Calculated properties

Task: estimate the GGA-PBE result for trigonal SrGa2H2 [P-3m1].
Answer: a 4.433 angstrom and c-axis length 4.726 angstrom
As measured, SrGa2H2 (P-3m1) has a = 4.393, c = 4.699 Å (diffraction).

Q: What does GGA-PBEsol give for trigonal CoNi2Si6 [P-3m1]?
A: The a is 3.765 angstrom, the c-axis length is 9.329 angstrom, the D_calc is 5.000 g/cm³, the mean NN distance is 2.292 angstrom and the minimum distance between any two atoms is 2.268 angstrom.

Q: What does GGA-PBE give for CsNaH2O2 [Pm]?
A: The a is 4.677 angstrom, the lattice parameter b is 4.223 angstrom and the c-axis length is 6.447 angstrom.

Q: What does GGA-PBEsol give for Fe2P-type Ni2P?
A: The a is 5.815 angstrom, the c-axis length is 3.308 angstrom, the D_calc is 7.629 g/cm³, the mean NN distance is 2.236 angstrom and the minimum distance between any two atoms is 2.184 angstrom.
When it is measured, a = 5.85, c = 3.37 Å (Fe2P type) and the density is 7.33 g/cm³ (300 K).

Q: What does GGA-PBE give for the point defect Sn_Sb in tetragonal Al2PSb [P-4m2] (1 out of 8)?
A: The a is 4.110 angstrom, the c-axis length is 5.957 angstrom, the mean distance between the dopant and its 4 nearest neighbours is 2.636 angstrom and the relative variation of the volume per atom is 0.070 %.

Q: What does GGA-PBEsol give for beta-Sn-type InSb?
A: The a is 5.807 angstrom and the c-axis length is 3.171 angstrom.

Q: What does r2SCAN meta-GGA give for Zn2SeS [P-4m2]?
A: The a is 3.908 angstrom and the c-axis length is 5.525 angstrom.

Q: What does rev-vdW-DF2 give for trigonal Mn2P2As3Cl3 [P31m]?
A: The a is 6.635 angstrom, the c-axis length is 5.533 angstrom, the D_calc is 3.959 g/cm³, the mean NN distance is 2.420 angstrom and the mean interlayer distance is 5.533 angstrom.

Task: estimate the rVV10 result for the point defect Ga_Sn in trigonal SnPtSe4 [P-3m1] (1 out of 4).
Answer: a 3.872 angstrom, c-axis length 10.87 angstrom, mean distance between the dopant and its 6 nearest neighbours 2.678 angstrom and relative variation of the volume per atom -2.786 %

Task: estimate the r2SCAN meta-GGA result for Cd substituting for Au (5-fold site) in ThAu2Al2 [Cmme] (1 in 12).
Answer: a 6.216 angstrom, lattice parameter b 6.244 angstrom, c-axis length 10.46 angstrom, mean distance between the dopant and its 5 nearest neighbours 2.670 angstrom and relative variation of the volume per atom 0.862 %

Task: estimate the GGA-PBEsol result for the point defect Ge_Sb in tetragonal CuMnSb [I-4m2] (1 out of 8).
Answer: a 4.233 angstrom, c-axis length 5.849 angstrom, mean distance between the dopant and its 4 nearest neighbours 2.499 angstrom and relative variation of the volume per atom -1.978 %

Task: estimate the GGA-PBEsol result for GaAlO3 [Cm].
Answer: a 12.04 angstrom, lattice parameter b 2.984 angstrom, c-axis length 5.738 angstrom, D_calc 4.804 g/cm³, mean NN distance 1.827 angstrom and β angle of the conventional unit cell 103.9 degrees

Q: What does GGA-PBEsol give for monoclinic MgSn3O4 [P21/m]?
A: The a is 4.398 angstrom, the lattice parameter b is 3.958 angstrom, the c-axis length is 14.21 angstrom, the D_calc is 6.028 g/cm³, the mean NN distance is 2.110 angstrom and the β angle of the conventional unit cell is 98.13 degrees.

Q: What does GGA-PBE give for monoclinic NiCu5 [C2/m]?
A: The a is 8.046 angstrom, the lattice parameter b is 3.630 angstrom, the c-axis length is 5.104 angstrom, the D_calc is 8.817 g/cm³, the mean NN distance is 2.540 angstrom and the β angle of the conventional unit cell is 108.0 degrees.

Task: estimate the GGA-PBE result for the point defect O_N (next to 4 Al) in orthorhombic InAl2N3 [Cmc21] (with 16.7% oxygen).
Answer: a 3.259 angstrom, lattice parameter b 17.43 angstrom, c-axis length 5.316 angstrom, mean distance between the dopant and its 4 nearest neighbours 2.010 angstrom and relative variation of the volume per atom 2.537 %

Q: What does GGA-PBE give for PtSTe [P3m1]?
A: The a is 3.864 angstrom, the c-axis length is 5.045 angstrom, the D_calc is 9.030 g/cm³, the mean NN distance is 2.559 angstrom and the minimum distance between any two atoms is 2.516 angstrom.

Task: estimate the GGA-PBEsol result for orthorhombic FePdNi [Imm2].
Answer: a 2.627 angstrom, lattice parameter b 3.501 angstrom, c-axis length 7.979 angstrom, D_calc 9.998 g/cm³, mean NN distance 2.528 angstrom and minimum distance between any two atoms 2.495 angstrom

Task: estimate the GGA-PBEsol result for the point defect Al_Si in tetragonal CePd2Si2 [I4/mmm] ((001)-oriented, in-plane biaxial strain of -1.6%, 1 of 10 sites doped).
Answer: a 4.066 angstrom, c-axis length 10.23 angstrom, mean distance between the dopant and its 5 nearest neighbours 2.466 angstrom and relative variation of the volume per atom 0.681 %

Q: What does GGA-PBEsol give for a (001) film of NiFe (about 9 Å thick ({10-10} on the underlying hexagonal axes))?
A: The a is 2.468 angstrom, the lattice parameter b is 4.054 angstrom, the mean NN distance is 2.424 angstrom and the thickness between the outermost atoms is 6.917 angstrom.

Task: estimate the GGA-PBE result for the point defect Hf_Si in CsCl-type SiRu [Pm-3m] (1 out of 16).
Answer: a 2.957 angstrom, mean distance between the dopant and its 8 nearest neighbours 2.641 angstrom and relative variation of the volume per atom 2.016 %

Task: estimate the r2SCAN meta-GGA result for AgAl5 [C2/m].
Answer: a 14.69 angstrom, lattice parameter b 2.865 angstrom, c-axis length 4.874 angstrom, D_calc 4.157 g/cm³, mean NN distance 2.808 angstrom and β angle of the conventional unit cell 109.0 degrees

Q: What does GGA-PBE give for monoclinic InSbTe3 [Cc]?
A: The a is 11.97 angstrom, the lattice parameter b is 8.166 angstrom, the c-axis length is 8.135 angstrom, the D_calc is 5.344 g/cm³, the mean NN distance is 2.839 angstrom and the β angle of the conventional unit cell is 104.5 degrees.

Task: estimate the GGA-PBEsol result for B4 ZnO.
Answer: a 3.238 angstrom, c-axis length 5.226 angstrom, D_calc 5.698 g/cm³, mean NN distance 1.973 angstrom and minimum distance between any two atoms 1.973 angstrom
When it is measured, a = 3.25, c = 5.206 Å (wurtzite, powder, biosynthesised at pH 12, crystallite size about 15 nm, X-ray diffraction) and the density is 5606 kg/m³ (hexagonal, 293 K).

Q: What does GGA-PBE give for the point defect Sb_Si (next to 1 Co and 3 Ni) in orthorhombic CoNi3Si8 [Pmmm] (1 out of 16)?
A: The a is 3.886 angstrom, the lattice parameter b is 5.491 angstrom, the c-axis length is 7.752 angstrom, the mean distance between the dopant and its 4 nearest neighbours is 2.481 angstrom and the relative variation of the volume per atom is 4.569 %.

Task: estimate the GGA-PBE result for orthorhombic GaSc3N4 [Pmm2].
Answer: a 3.627 angstrom, lattice parameter b 4.521 angstrom, c-axis length 6.373 angstrom, D_calc 4.141 g/cm³, mean NN distance 2.081 angstrom and mean interatomic distance between gallium and its 5 nearest neighbouring atoms 2.144 angstrom

Q: What does r2SCAN meta-GGA give for hexagonal NaCuAs [P63/mmc]?
A: The a is 4.002 angstrom and the c-axis length is 8.801 angstrom.

Task: estimate the DFT-LDA result for hexagonal CsBa2 [P63/mmc].
Answer: a 8.304 angstrom, c-axis length 13.56 angstrom, D_calc 3.344 g/cm³, mean NN distance 4.379 angstrom and mean interatomic distance between barium and its 6 nearest neighbouring atoms 4.154 angstrom

Task: estimate the GGA-PBE result for monoclinic Ga2PAs [C2/m].
Answer: a 13.33 angstrom, lattice parameter b 3.977 angstrom, c-axis length 6.890 angstrom, D_calc 4.529 g/cm³, mean NN distance 2.380 angstrom and β angle of the conventional unit cell 99.87 degrees

Task: estimate the r2SCAN meta-GGA result for rhombohedral LaOF [R-3m].
Answer: a 4.049 angstrom and c-axis length 20.22 angstrom
As measured, it has a = 4.051, c = 20.213 Å (β).

Q: What does r2SCAN meta-GGA give for B substituting for C (site 4 of 4) in GeSi2C2Sn [P3m1] (1 in 12)?
A: The a is 3.495 angstrom, the c-axis length is 17.75 angstrom, the mean separation between the doped site and its nearest neighbour (NN) is 1.945 angstrom and the relative variation of the volume per atom is 0.470 %.

Q: What does GGA-PBEsol give for the point defect Pd_Au in hexagonal AuCo2Sn [P-6m2] (with 25% palladium)?
A: The a is 3.969 angstrom, the c-axis length is 4.662 angstrom, the mean distance between the dopant and its 6 nearest neighbours is 2.558 angstrom and the relative variation of the volume per atom is -1.012 %.

Task: estimate the GGA-PBE result for a (10-10)-oriented film of InSc2N3 (film thickness ~11 Å, {211}-oriented with respect to the parent cubic axes).
Answer: a 3.250 angstrom, lattice parameter b 7.857 angstrom, mean NN distance 2.135 angstrom and thickness between the outermost atoms 10.16 angstrom